Calculated properties

crystal  space group  system  experimental value  method  remark  result
Al  Cmcm, orthorhombic  -  Al (Fm-3m): volume = 16.60 Å³/atom (diffraction)  DFT (PBE)  -  volume per atom 17.7 Å^3/atom
spinel MgGa2O4  Fd-3m, cubic  -  -  DFT (PBE)  -  calculated band gap 3.48 eV
AlP  P63/mmc, hexagonal  -  -  r2SCAN+rVV10  without LO-TO splitting  maximum zone-center phonon frequency (no LO-TO splitting) 548 cm^-1
LiAsCr4O8  I-4m2  +0.5% biaxial strain in the (001) plane  -  DFT (PBEsol)  -  largest local magnetic moment (spin contribution) 2.246 Bohr magnetons; strain energy E_s 0.279 meV per atom; mean in-plane stress σ_∥ (positive = tensile) 0.850 GPa
In2Ga2PAs3  Pm  -  -  HSE06 hybrid DFT  -  calculated band gap 1.03 eV
NiO  R-3m, rhombohedral  +2.4% uniaxial deformation along [0001], cell otherwise fixed  unstrained NiO (rocksalt, Fm-3m): hole mass = 6 m_e  revPBE  doubtful  hole effective mass (harmonic mean over directions) 1.476 m0
Ni2Cu3Al2  R3m  -3% biaxial strain in the (0001) plane  -  DFT (PBEsol)  doubtful  strain perpendicular to the (0001) plane 2.025 %
27R-SiC  R3m  -  SiC (2H, P63mc): band gap = 3.3 eV (298 K, indirect, approximate)  PBE+D3  -  calculated band gap 2.02 eV
LiFeSO4  Cmcm, orthorhombic  -  -  PBE+U  -  magnetic moment 0.00 μB per atom
TaN  P63/mmc, hexagonal  same cell size and shape as MoN  -  LAK  -  density of electronic states g(E) within roughly 0.2 eV on either side of the Fermi level 0.259 states/eV per atom
PdNiGe2  Pmn21, orthorhombic  +2.4% isotropic strain within the (001) plane  -  DFT (PBE)  -  unit-cell parameter a 3.639 angstrom; lattice parameter b 5.764 angstrom; unit cell dimension c 5.929 angstrom; density 8.288 g/cm3; ⟨d_NN⟩ 2.450 angstrom; shortest Pd–neighbor distance in the first coordination shell 2.446 angstrom
ordered NbS1.5Se0.5  Pm, monoclinic  -  -  vdW-DF2  -  volume per atom 22.4 Å^3/atom
ZnSe  P4/nmm  -  -  LDA (VWN)  doubtful: it includes the strain energy of another functional's geometry  ΔE relative to the ZB phase 178.1 meV per atom
fluorite CdF2  -  -  electronic permittivity = 2.4 (fluorite), refractive index = 1.576 (fluorite, single crystal, at 589 nm)  DFT (PBE)  -  softest optical mode frequency at q = 0 (negative if unstable) 193.1 cm^-1; mean high-frequency relative permittivity 2.860; long-wavelength index of refraction (isotropic average) 1.691; birefringence n_∥ − n_⊥ relative to the optic axis 0.000
InAl5P2As4  Pmm2  +2.4% biaxial strain in the (010) plane, other dimensions held  -  DFT (PBE)  -  calculated minimum vertical band gap 1.335 eV
Zn2SeTe  P3m1  -  -  r2SCAN+rVV10  -  bulk modulus B 58 GPa
ordered W0.5Mo0.5Se1.5Te0.5  P3m1, trigonal  -3% [1-100] uniaxial strain  -  SevenNet-l3i5+D3(BJ) (machine-learned potential)  -  strain energy E_s 5.553 meV per atom; uniaxial tensile stress (negative in compression) -2.788 GPa
AlBP2  -  sheet  -  HSE06@PBE  -  valence band maximum below the vacuum level 5.63 eV
CoPtPd2Si4  Pm  +2% uniaxial strain along [010]  -  DFT (PBEsol)  -  longest center-to-vertex distance in the Si coordination polyhedron 2.655 angstrom; mean lateral strain ε_lat -0.803 %
GeSi5C5Sn  P3m1, trigonal  -0.5% isotropic strain within the (0001) plane  -  DFT (PBE)  -  volume per atom 12.7 Å^3/atom
SnSSe  C2/m, monoclinic  -2.25% uniaxial deformation along [010], cell otherwise fixed  -  HSE06@PBE  -  calculated minimum vertical band gap 1.691 eV
GeZrO4  Cmmm, orthorhombic  -  -  DFT (PBEsol)  -  calculated minimum vertical band gap 1.233 eV
CaPb2Zr3O9  Amm2, orthorhombic  -  -  MACE-MPA-0 (machine-learned potential)  -  volume per atom 15.1 Å^3/atom
Ag3Bi  Pm-3m  -  -  optB88-vdW  doubtful  Fermi-surface average of v_F 10.61 10⁵ m/s